{"compound": "PbAuYMg", "space_group": "F-43m", "system": "(001) in-plane biaxial strain of +2%, no out-of-plane cell relaxation", "method": "AM05", "theoretical band gap [eV]": 0.00}
{"compound": "wurtzite CdS", "space_group": "P6_3mc", "method": "GW (G₀W₀@PBE)", "theoretical band gap [eV]": 2.02, "expt.": "band gap 2.53 eV (298 K)"}
{"compound": "SnGeO4", "space_group": "Cmmm", "system": "+2% equibiaxial strain in (001)", "method": "LDA", "theoretical band gap [eV]": 1.02}
{"compound": "Pd2Pt2SeSTe2", "space_group": "P3m1", "system": "on the lattice of Pd2Ni2SeSTe2", "method": "PBEsol", "theoretical band gap [eV]": 0.00}
{"compound": "ZnIn2S4", "space_group": "Fmm2", "method": "HSE06@PBE", "theoretical band gap [eV]": 2.47, "expt.": "ZnIn2S4 (hexagonal, P63mc): band gap 2.5 eV (powder, 300 K, UV-Vis diffuse reflectance)"}
{"compound": "dolomite-type SrB2SnO6", "system": "+3% equibiaxial strain in (0001)", "method": "HSE06@PBE", "theoretical band gap [eV]": 5.11}
{"compound": "GaIn2AsSb2", "space_group": "P3m1", "system": "under 6 GPa pressure", "method": "HSE06", "theoretical band gap [eV]": 0.33}
{"compound": "Zn3Hg3Mg2S8", "space_group": "P3m1", "method": "HSE06@PBE", "theoretical band gap [eV]": 1.28}
{"compound": "Ti2CSn MAX phase", "space_group": "P63/mmc", "system": "+2.25% shear strain between [0001] and [1-100]", "method": "WC", "theoretical band gap [eV]": 0.00}
{"compound": "TiHfMn2O6", "space_group": "R3", "method": "HSE06", "theoretical band gap [eV]": 3.58}
{"compound": "CaF2", "space_group": "Fm-3m", "method": "GW (G₀W₀@PBE)", "theoretical band gap [eV]": 10.69, "expt.": "band gap 12.0 eV"}
{"compound": "ZrSi5N8", "space_group": "Pm", "method": "PBE0@PBE", "theoretical band gap [eV]": 4.72}
{"compound": "SnPbTi2O6", "space_group": "P4mm", "method": "HSE06", "theoretical band gap [eV]": 2.26}
{"compound": "NiMnVSi", "space_group": "F-43m", "system": "under 16 GPa pressure", "method": "LDA (VWN)", "theoretical band gap [eV]": 0.00}
{"compound": "GaGe2SbSe5", "space_group": "P3m1", "method": "LDA", "remark": "doubtful: the gap is so narrow that the bands may be crossed or inverted", "theoretical band gap [eV]": 0.05}
{"compound": "Co6ZrGe6", "space_group": "P6/mmm", "system": "+1% equibiaxial strain in (0001)", "method": "LDA", "theoretical band gap [eV]": 0.00}